Task: estimate the DFT (PBEsol) result for Ag2 F5 Zn1(001) (Cmcm, No. 63) (10.6 Å thin film).
Answer: surface formation energy 0.16 J/m^2

Task: estimate the DFT (PBEsol) result for C2 Y1 (Fmmm, No. 69).
Answer: calculated band gap Eg 0.00 eV
In experiments on C2 Y1 (I4/mmm), the band gap is 0 eV (a metal, no gap).

Task: estimate the HSE06 hybrid DFT result for the (110) surface of MgLaNiAl (Cmc21) (11.9 Å film) (remark: doubtful: it includes the strain energy of another functional's geometry).
Answer: surface formation energy 1.29 J/m^2

Q: What does r²SCAN+SOC give for Ba2 C1 I2 N2(010) (C2/m, No. 12) (11.9 Å thin film) (remark: doubtful: the cells may differ in a second way, such as a distortion that only some of them made, so their differences needn't come from the stated change)?
A: The valence band maximum below the vacuum level is 5.10 eV.

Task: estimate the optPBE-vdW result for a neutral As vacancy (site 4 of 5) in Al7P2As5 (Cm) (42-atom cell).
Answer: calculated largest energy gap near the Fermi level 0.703 eV and calculated occupied-unoccupied gap 0.122 eV

Q: What does r2SCAN meta-GGA give for Al9 Co2 Ni4 (R3, No. 146)?
A: The DOS near EF (about ±0.4 eV) is 0.432 states/eV per atom and the Co2Al3–Ni2Al3 mixing energy (P-3m1 endmembers as reference) is -5.833 meV per atom.

Task: estimate the HSE06 hybrid DFT result for Cd_Ga in a sheet of Ga1 Hg1 I1 Te1 (substituted fraction x = 1/9).
Answer: calculated largest energy gap near the Fermi level 1.191 eV, calculated occupied-unoccupied gap 0.647 eV, total spin magnetic moment of the cell 1 Bohr magnetons and maximum site-projected spin moment 0.186 Bohr magnetons

Q: What does DFT (PBEsol) give for the (110) surface of rutile MgF2 (P42/mnm) (9.8 Å film)?
A: The surface formation energy is 0.68 J/m^2.